MgCrRh2 (P4/mmm, No. 123) | DFT-PBEsol | volume 13.9 Å3/atom
HfZr5GaSb2 (Amm2, No. 38), -3% biaxial strain parallel to (001) | DFT-r2SCAN | lattice parameter a 3.809 Å | unit-cell edge length b 12.79 Å | lattice parameter c 7.792 Å | density ρ 8.293 g/cm3 | mean nearest-neighbour (NN) spacing 2.822 Å | distance from hafnium to the closest atom in its first coordination shell 2.667 Å
matlockite-type BiOBr, -3% biaxial strain parallel to (001) | rev-vdW-DF2 (remark: doubtful: two programs disagree under rev-vdW-DF2) | me* 0.39 m0
B2 LaSb | DFT-PBEsol | ΔEf -1.03 eV/atom; vs observed: LaSb (Fm-3m): formation enthalpy -261.1 kJ/mol (300 K, direct-reaction isoperibol calorimetry)
Mn2Au3 (I4/mmm, No. 139) | optB88-vdW | electronic density of states near the Fermi level (within about 0.2 eV) 0.454 states/eV per atom | spin polarisation in the vicinity of the Fermi level -32.64 % | largest local spin magnetic moment μ_spin 3.906 Bohr magnetons
In4SiS4 (Cc, No. 9), +2% uniaxial deformation along [010] | DFT-PBEsol | computed energy gap 0.62 eV
C5H4P2O3Te2 (P-1, No. 2) | vdW-DF3-opt1 | me* 2.98 m0
elpasolite Cs2NaSmCl6 | r2SCAN-L | electronic density of states near the Fermi level (within about 0.2 eV) 0.874 states/eV per atom | spin polarisation in the vicinity of the Fermi level 100 % | largest local spin magnetic moment μ_spin 5.022 Bohr magnetons
B2 TaRu (Pm-3m) | OFR2 | volume 15.6 Å3/atom; vs observed: volume 16.19 Å³/atom (diffraction)
Y2NiGe3 (P6/mmm, No. 191), +3% biaxial strain parallel to (11-20) | MS0 | electronic density of states near the Fermi level (within about 0.4 eV) 0.379 states/eV per atom
Ga2Al8P4Sb5As (C2), +2% biaxial strain in the (001) plane, other dimensions held | M06 | computed lowest direct bandgap 1.772 eV
Cs2Te3 (Cmc2_1, No. 36), +2% uniaxial deformation along [100] | MACE-MPA-0 (machine-learned potential) | strain energy per atom 0.701 meV per atom | σ_uniaxial (tensile > 0) 0.237 GPa
C5H10N2O7P2 (P-1, No. 2), at a pressure of 4 GPa | HSE06+D3 | distance from C to its farthest first-shell neighbor 1.527 Å | ΔV/V0 -10.50 %
FePd4Pt4 (C2/m) | EAM (force field) | volume 14.3 Å3/atom
Mg2Cu4SiGeS6Se2 (Cm, No. 8), at a pressure of 15 GPa | LAK | me* 0.46 m0
TiVCr2N4 (Pm, No. 6) | DFT-PBEsol (remark: doubtful: it relaxed to a cell whose proportions differ from the given one's by over 8%) | ΔEf -1.07 eV/atom
Mg3Hg2S4Se (I-4m2, No. 119) | revTPSS | computed energy gap 0.88 eV
ZnSi2O5 (C2/c) | evGW0@PBEsol | computed lowest direct bandgap 6.668 eV
Ba3Ag2Bi4 (C2/m, No. 12) | DFT-PBEsol | bulk modulus K 35 GPa
Cs2K3AuO2Te (P-4m2) | SevenNet-0 (machine-learned potential) | single-crystal elastic constant C44 3.05 GPa | ν (Hill average) 0.334 | vL (polycrystal) 2.582 km s⁻¹ | S-wave velocity of the polycrystalline material 1.288 km s⁻¹ | θD from elastic constants 131.7 K
Li12As2BiP (Imm2), -2.4% uniaxial strain along [010] | r2SCAN+D4 | me* 0.29 m0
Nb2Fe3Mo (R-3m, No. 166) | SevenNet-0 (machine-learned potential) | G_VRH 58.26 GPa | VRH-averaged elastic modulus E 157.3 GPa | single-crystal elastic constant C11 264.9 GPa | single-crystal elastic constant C12 146.0 GPa | single-crystal elastic constant C13 127.6 GPa | single-crystal elastic constant C33 248.3 GPa
C4H9NO4Se (Pc, No. 7) | r2SCAN+D3(BJ) | distance from selenium to the closest atom in its first coordination shell 1.940 Å | distance from Se to its farthest first-shell neighbor 1.945 Å
Sr2NH (Fd-3m, No. 227), keeping the Sr2NF lattice | DFT-HSE06 | computed lowest direct bandgap 2.560 eV | hole effective mass (harmonic mean over directions) 4.122 m0
Nb3W5 (Im-3m), -3.6% biaxial strain in the (001) plane | AM05 | electronic density of states near the Fermi level (within about 0.2 eV) 0.453 states/eV per atom
Sr2Cu2O5 (Pbam, No. 55), -2.4% uniaxial deformation along [100] | DFT-HSE06 (remark: doubtful) | computed lowest direct bandgap 0.701 eV
RhBiSe (P2_13, No. 198) | mBJ | computed lowest direct bandgap 0.818 eV
Ba2Al2O5 (P4/mmm) | DFT-HSE06 | volume 13.2 Å3/atom
HfMn2Sb2 (I4/mmm, No. 139) | DFT-HSE06 | magnetic moment 1.69 μ_B/atom
Ta3N5 (Cmcm, No. 63), +1% biaxial strain parallel to (100) | WC | computed lowest direct bandgap 1.412 eV
PdCu8 (I4/mmm, No. 139), -1.2% uniaxial deformation along [001] | MEAM (force field) | strain energy per atom 0.395 meV per atom | σ_uniaxial (tensile > 0) -0.876 GPa
Cd7ZnS6Se2 (P3m1, No. 156) | DFT-r2SCAN | hole effective mass (harmonic mean over directions) 0.464 m0